First-principles data

At the DFT (PBEsol) level, the (0001) surface plane of ilmenite-type LN (14.2 Å thick film) shows an ionization potential of 6.72 eV.

According to MS2, the (100) surface of ZrTiO4 (I-4m2) (5.9 Å film) has an ionization potential of 6.77 eV.

At the vdW-DF-cx level, the (1 1 1) surface plane of cuprite (dicopper oxide) (10.0 Å thick film) shows an ionization potential of 5.01 eV. Measurements on it find an ionisation energy of 5.78 eV ((111) face, 90 K, 6 eV laser photoemission).

At the HSE06@PBE level, a 2D sheet of hexagonal gallium monosulfide (1 monolayer) shows an ionization potential of 6.84 eV. Experimentally, GaS (P63/mmc) has an ionisation energy of 6.5 eV (ultraviolet photoemission in ultrahigh vacuum).

According to DFT (PBE), the (110) surface of chalcopyrite CuAlS2 (I-42d) (7.4 Å film) has an ionization potential of 5.48 eV.

According to r2SCAN+D3(BJ), the (1 0 0) surface plane of As2Ga3Sb (I-4m2, no. 119) (8.2 Å thick film) has an ionization potential of 4.86 eV.

According to DFT (PBE), the (11-20) surface plane of MgO2Zn (P3m1, no. 156) (9.9 Å thick film) has an ionization potential of 5.77 eV.

At the DFT-LDA level, the (11-20) surface plane of PbSeSnTe (R3m, no. 160) (8.8 Å thick film) shows an ionization potential of 4.83 eV.

According to PBE+D3, the (11-20) surface plane of CuPt-ordered AsIn2P (8.5 Å thick film) has an ionization potential of 5.04 eV.

According to PBE+D3(BJ), the (100) surface of GaAl4P5 (Imm2) (7.8 Å film) has an ionization potential of 5.70 eV.

According to DFT (PBE), the (11-20) surface of Ga2SbBi (R3m) (11.2 Å film) has an ionization potential of 4.24 eV.

At the PBE+D3(BJ) level, the (0001) surface plane of quartz (silicon dioxide) (P3221, no. 154) (12.7 Å thick film) shows an ionization potential of 8.35 eV. In experiments on SiO2 (amorphous), the ionisation energy is 9.4 eV.

According to DFT (PBE), the (0 1 0) surface plane of Ge2STe (Cm, no. 8) (8.1 Å thick film) has an ionization potential of 4.94 eV.

According to DFT (r2SCAN), the (11-20) surface plane of wurtzite cadmium(II) telluride (11.6 Å thick film) has an ionization potential of 5.65 eV. Measurements on CdTe (F-43m) find an ionisation energy of 5.9 eV (sum of gap and electron affinity).

According to DFT (PBE), the (1 0 1) surface plane of BaCl4Sr (P4/mmm, no. 123) (16.3 Å thick film) has an ionization potential of 7.11 eV.

At the HSE06@PBE level, the (0 0 1) surface plane of rutile germanium oxide (P42/mnm, no. 136) (4.3 Å thick film) shows an ionization potential of 8.28 eV.

At the HSE06@PBE level, a 2D sheet of GeP (germanium monophosphide) (C2/m, no. 12) (number of layers: 3) shows an ionization potential of 4.95 eV.

At the DFT-LDA level, the (1 1 0) surface plane of chalcopyrite silver gallium diselenide (6.3 Å thick film) shows an ionization potential of 5.81 eV.

At the DFT-LDA level, the (0 0 1) surface plane of RbF (rubidium fluoride) (Fm-3m, no. 225) (13.7 Å thick film) shows an ionization potential of 6.08 eV.

At the DFT (PBEsol) level, the (010) surface of In4AlP3Sb2 (Cm) (4.3 Å film) shows an ionization potential of 5.28 eV.

According to DFT (PBE), the (0 0 1) surface plane of monoclinic silver(I) carbonate (5.0 Å thick film) has an ionization potential of 5.81 eV.

At the r2SCAN+D3(BJ) level, a 2D sheet of BiSbSe2Te (R3m, no. 160) (1 monolayer) (remark: doubtful) shows an ionization potential of 5.25 eV.

According to PBEsol+D3(BJ), the (010) surface of Cd2SSe (Pmc21) (7.3 Å film) has an ionization potential of 5.66 eV.

At the PW91 level, the (0 1 0) surface plane of As2In3P (Imm2, no. 44) (6.4 Å thick film) shows an ionization potential of 4.96 eV.

According to DFT (PBE), the (001) surface of SrHfO3 (Pnma) (8.6 Å film) has an ionization potential of 5.72 eV.

According to HSE06@PBE, the (1 1 1) surface plane of Cs2PtI6 (cesium hexaiodoplatinate) (Fm-3m, no. 225) (13.0 Å thick film) has an ionization potential of 6.02 eV.

At the PBEsol+SOC level, the (1 1 1) surface plane of antifluorite dilithium selenide (Fm-3m, no. 225) (17.4 Å thick film) shows an ionization potential of 4.39 eV.

At the hybrid DFT (HSE06) level, the (11-20) surface of ScHgGaO4 (R3m) (8.3 Å film) shows an ionization potential of 7.04 eV.

At the PBE+D3(BJ) level, a 2D sheet of α-mercury(II) iodide (P42/nmc, no. 137) (1 monolayer) shows an ionization potential of 6.13 eV.

At the optB88-vdW level, the (10-10) surface plane of wurtzite indium(III) nitride (12.4 Å thick film) shows an ionization potential of 5.27 eV.

According to DFT (r2SCAN), the (11-20) surface plane of AsIn3P2 (P3m1, no. 156) (4.2 Å thick film) has an ionization potential of 5.52 eV.

According to r2SCAN+D3(BJ), a 2D sheet of S3Se2TeW3 (Cm, no. 8) (number of layers: 2) (remark: doubtful) has an ionization potential of 5.91 eV.